First-principles data

Compound & Space group & System & expt. & Theory & Remark & Result \\
\hline
(100) Cs$_{2}$TeCl$_{4}$Br$_{2}$ surface & I4/mmm, tetragonal & 3.8 Å film & - & r²SCAN & - & surface formation energy 0.12 J m-2 \\
Ge$_{7}$S$_{2}$Se$_{3}$Te$_{2}$ & Cm, monoclinic & neutral S$_{Te}$ center (site 2 of 2), 42-atom cell, from the pure elements & - & PET-MAD-S 1.6 (machine-learned potential) & - & defect formation energy -0.28 eV \\
ZrAgZnSn & Pmmm & neutral Zr vacancy, 32-atom cell & - & r²SCAN & - & DOS near E$_{F}$ (about ±0.4 eV) 0.408 states/eV per atom \\
ScInW2O8 & P-3m1 & neutral O vacancy (1-fold site), 36-atom cell & - & PBEsol & - & computed HOMO-LUMO gap 1.500 eV \\
ErCo2Ge2 & I4/mmm & - & - & r²SCAN & - & DOS near E$_{F}$ (about ±0.2 eV) 1.450 states/eV per atom; spin polarization around the Fermi energy -71.73 %; maximum spin magnetic moment on a single atom 2.602 μB \\
SrCuTeO$_{6}$ & P312, trigonal & neutral H$_{i}$ center, 27-atom cell & - & r²SCAN & - & DOS near E$_{F}$ (about ±0.4 eV) 0.154 states/eV per atom; spin polarization around the Fermi energy 66.50 %; net spin magnetic moment per cell 4 μB; maximum spin magnetic moment on a single atom 1.009 μB \\
LaSc$_{2}$O$_{4}$ & I4$_{1}$/amd, tetragonal & Lu$_{Sc}$ center, 1 in 8 & - & r²SCAN & - & cell length a 6.594 Å; c-axis lattice parameter 9.332 Å; ⟨d$_{NN}$⟩ (dopant site, 6-fold coordination) 2.255 Å; volume change per atom 1.310 % \\
PuTe2 & P4/nmm & - & - & LDA & - & net magnetic moment μ 1.70 μB/atom \\
Sr4RhAg2 & - & (110) film, about 13 Å thick (on the ordered crystal's own axes) & - & HSE06 & - & computed band gap E$_{g}$ 0.00 eV \\
WP2 & C2/m & Ag substituting for W, 6.25% Ag & - & PBEsol & - & DOS near E$_{F}$ (about ±0.4 eV) 0.327 states/eV per atom \\
Ca$_{2}$RuCuZn$_{6}$ & C2/m, monoclinic & - & - & r2SCAN+SOC & doubtful: it includes the strain energy of another functional's geometry & formation energy from the elements -0.14 eV atom⁻¹ \\
MgPt3 & Pm-3m & - & - & PBEsol & - & DOS near E$_{F}$ (about ±0.4 eV) 0.761 states/eV per atom; arithmetic mean of the Voigt and Reuss shear moduli 95.24 GPa; Young's modulus (Voigt–Reuss–Hill average) 248.6 GPa; elastic modulus C$_{11}$ 297.4 GPa; elastic modulus C$_{12}$ 170.1 GPa; elastic modulus C$_{44}$ 124.8 GPa \\
stannite-type Cu$_{2}$CdSnSe$_{4}$ & - & P$_{Cu}$ center, 25% P & undoped Cu2CdSnSe4 (I-42m): band gap 0.98 eV & M08-HX & - & computed maximum bandgap in the neighbourhood of the Fermi energy 2.672 eV; computed HOMO-LUMO gap 2.672 eV \\
Fe8Co2Si & C2/m & (001) surface, 11.9 Å film & - & r2SCAN+rVV10 & - & electron work function 4.03 eV \\
SnGe$_{11}$ & Pm, monoclinic & P$_{Ge}$ center (site 1 of 11), 1 in 44 & - & optB86b-vdW & doubtful & DOS near E$_{F}$ (about ±0.4 eV) 0.111 states/eV per atom \\
Sr$_{2}$Cu$_{4}$SnGe$_{3}$ & P-4m2, tetragonal & - & - & PBEsol & - & DOS near E$_{F}$ (about ±0.4 eV) 0.410 states/eV per atom \\
In$_{4}$GaAl$_{3}$N$_{8}$ & Cm, monoclinic & neutral Vac$_{In}$ center (site 4 of 4), 32-atom cell & - & PBEsol & doubtful: the moment doesn't fit the electron count, so bands are partly filled on this k-mesh & net spin magnetic moment per cell 2.863 μB; maximum spin magnetic moment on a single atom 0.562 μB \\
3R-AgInO$_{2}$ & - & - & - & r²SCAN & - & arithmetic mean of the Voigt and Reuss shear moduli 31.68 GPa; Young's modulus (Voigt–Reuss–Hill average) 87.74 GPa; elastic modulus C$_{11}$ 181.8 GPa; elastic modulus C$_{12}$ 75.59 GPa; elastic modulus C$_{13}$ 86.71 GPa; elastic modulus C$_{33}$ 324.5 GPa \\
CoNi$_{2}$B & P1, triclinic & - & - & PBEsol & doubtful: the cells may differ in a second way, such as a distortion that only some of them made, so their differences needn't come from the stated change & Ni$_{3}$B–Co$_{3}$B mixing energy (I-42m endmembers as reference) 30.83 meV/atom \\
Fe$_{6}$Co$_{4}$PdNi & P4mm, tetragonal & Mn$_{Co}$ center (next to 5 Co and 8 Fe), 12.5% Mn & - & PBEsol & - & DOS near E$_{F}$ (about ±0.4 eV) 1.048 states/eV per atom; spin polarization around the Fermi energy -45.47 %; net spin magnetic moment per cell 47.52 μB; maximum spin magnetic moment on a single atom 2.859 μB \\
In$_{12}$GaSn$_{3}$ & P4/mmm, tetragonal & - & - & r²SCAN & - & cell length a 4.879 Å; c-axis lattice parameter 17.45 Å \\
LaRh3B2 & P6/mmm & - & - & PBEsol & - & DOS near E$_{F}$ (about ±0.4 eV) 0.456 states/eV per atom \\
SnTeO$_{5}$ & C2/c, monoclinic & - & - & HSE06 & - & formation energy from the elements -1.04 eV atom⁻¹ \\
TaW$_{2}$S$_{6}$ & Cm, monoclinic & two-dimensional (2D) nanosheet, 2 layers & - & r2SCAN+D3(BJ) & - & cleavage energy 0.51 J m-2 \\
(11-20) HfTi$_{3}$C$_{2}$As$_{2}$ surface & P3m1, trigonal & 6.4 Å film & - & r²SCAN & - & mean distance to the closest neighbouring atom 2.189 Å; separation of the film's two opposite outermost atomic planes 5.598 Å; shortest interatomic distance d$_{min}$ 2.036 Å \\
(001) IrNi surface & I4$_{1}$/amd, tetragonal & 7.5 Å film & - & PBEsol & - & DOS near E$_{F}$ (about ±0.2 eV) 1.686 states/eV per atom \\
Co4B6O13 & I-43m & Fe substituting for Co, 1 in 8 & - & r²SCAN & not the ground state; doubtful: the run may have ended in a false, metastable or unconverged electronic or spin state & energy of substitution 0.15 eV \\
Fe6Co & - & (11-20) film, about 10 Å thick ({321} on the underlying cubic axes), with Al for the outermost Fe & - & r²SCAN & - & electron work function 4.46 eV \\
FeCo8 & I4/mmm & (100) surface, 11.1 Å film & - & HSE06 & doubtful: it includes the strain energy of another functional's geometry & surface formation energy 2.47 J m-2 \\
CuBiSF2 & Cmcm & (110) surface, 3.7 Å film & - & r2SCAN+SOC & - & computed minimum vertical band gap 2.260 eV \\
(110) Ti$_{2}$VSn surface & P4/mmm, tetragonal & 4.7 Å film & - & PBEsol & - & net magnetic moment μ 0.58 μB/atom \\
Ti$_{2}$OF$_{5}$ & Imm2, orthorhombic & substitutional vanadium impurity at the titanium site, 1 in 8 & - & HSE06 & doubtful: the cells may differ in a second way, such as a distortion that only some of them made, so their differences needn't come from the stated change & DOS near E$_{F}$ (about ±0.4 eV) 0.000 states/eV per atom; maximum spin magnetic moment on a single atom 1.622 μB \\